Simulation summary

At the r²SCAN level, hexagonal ScAuSn (P63mc) shows a mass density of 9.296 g/cm3, an average nearest-neighbor distance of 2.783 Å, a cell length a of 4.543 Å, a lattice parameter c of 7.207 Å and an avg. NN distance at the Au site (7 neighbors) of 2.800 Å.

According to HSE, rhombohedral LaPt2Al (R-3m) has a calculated energy gap of 0.0 eV.

At the GGA-PBEsol level, Rb2Ga2SiGe (P-6m2) (+2% biaxial strain in the (0001) plane) shows an atomic volume of 30 Å^3/atom.

At the HSE level, monoclinic Zr2W (C2/m) shows an enthalpy of formation of 0.2 eV atom⁻¹.

According to HSE, tetragonal Mn2PtGe (P4/mmm) has an electronic density of states near the Fermi level (within about 0.2 eV) of 0.312 states/eV per atom, a spin polarisation of the electronic states near the Fermi level of -4.92 % and a maximum local spin moment of 4.332 μ_B.

According to HSE, tetragonal ordered TiSi0.5Ge0.5O4 (I-4m2) has an atomic volume of 10 Å^3/atom.

At the TM level, In2Ge2ScGaTe6 (C2) (remark: doubtful: it includes the strain energy of another functional's geometry) shows an enthalpy of formation of -0.3 eV atom⁻¹.

According to GGA-PBEsol, orthorhombic TiSi2C3 (Imm2) has an enthalpy of formation of -0.1 eV atom⁻¹.

According to GGA-PBEsol, HfZrCGe (P-6m2) has a bulk modulus B0 of 161 GPa.

According to r²SCAN, Bi2Te3 (I41md) (remark: doubtful: it relaxed to a cell whose proportions differ from the given one's by over 8%) has a calculated energy gap of 0.7 eV. Experimentally, Bi2Te3 (tellurobismuthite, R-3m) has a band gap of 0.15 eV.

At the evGW@r2SCAN level, triclinic InPS3Se (P1) (+3% strain along the [001] axis, no transverse cell relaxation) shows a calculated energy gap of 3.9 eV.

According to GGA-PBEsol, monoclinic Sr2AsBr (C2/m) has a largest normal-mode wavenumber at the simulation cell's Brillouin-zone center of 167.2 cm⁻¹.

At the r²SCAN level, orthorhombic ordered BaPdSi0.5Ge2.5 (Amm2) (+2.4% [010]/[100] shear strain) (remark: without LO-TO splitting) shows a highest phonon wavenumber at q = 0 (without LO–TO splitting) of 268 cm⁻¹.

According to HSE, SiO2 (P6322) (+0.8% uniaxial strain along [0001]) has a calculated smallest direct gap of 7.351 eV, a total energy per atom referenced to zero strain of 0.723 meV atom⁻¹ and an axial stress under uniaxial loading (tensile positive) of 1.830 GPa. Experiment gives unstrained SiO2 (P42/mnm) an optical gap of 8.75 eV (single crystal, 290 K, optical absorption threshold).

At the GGA-PBEsol level, orthorhombic Sc3SeTe2 (Immm) shows a lowest optical phonon frequency at Γ (imaginary shown as negative) of 49.74 cm⁻¹.

At the PET-OMat-S (machine-learned potential) level, tetragonal LaBiO2Te (I4mm) shows a lowest optical phonon frequency at Γ (imaginary shown as negative) of 32.70 cm⁻¹.

At the HSE level, monoclinic BaC2 (C2/m) (in the unit cell of CaC2) (remark: doubtful: a control may not isolate what it is meant to, or may not be quite as described) shows a lowest optical phonon frequency at Γ (imaginary shown as negative) of 34.47 cm⁻¹.

According to MACE-MPA-0 (machine-learned potential), monoclinic MgPb3SeSTe2 (Pm) has a lowest optical phonon frequency at Γ (imaginary shown as negative) of 21.91 cm⁻¹.

According to HSE, tetragonal Mg2NbCu3 (P4/mmm) has an electronic density of states near the Fermi level (within about 0.2 eV) of 0.348 states/eV per atom, a Voigt–Reuss–Hill shear modulus of 45.94 GPa, an aggregate Young's modulus Y (VRH) of 117.7 GPa, a C11 of 137.1 GPa, a C12 of 61.70 GPa and a C13 of 72.45 GPa.

At the HSE level, NaRa2O6I (Fm-3m) shows a bulk modulus B0 of 79 GPa.

At the HSE level, monoclinic In3GaAs2NSb (Cm) shows an electronic density of states near the Fermi level (within about 0.4 eV) of 0.140 states/eV per atom.

According to GGA-PBEsol, monoclinic MgCu2GeSeTe3 (Cm) (in the unit cell of MgCu2SiSeTe3) has a lowest optical phonon frequency at Γ (imaginary shown as negative) of 37.91 cm⁻¹.

According to HISS, KNi2Se2 (I4/mmm) (at 4 GPa) (remark: doubtful: it relaxed to a cell whose proportions differ from the given one's by over 8%) has an electronic density of states near the Fermi level (within about 0.2 eV) of 0.554 states/eV per atom.

According to SCAN, ZnB2O4 (C2/c) has a harmonic mean of the directional hole effective masses of 1.804 mₑ.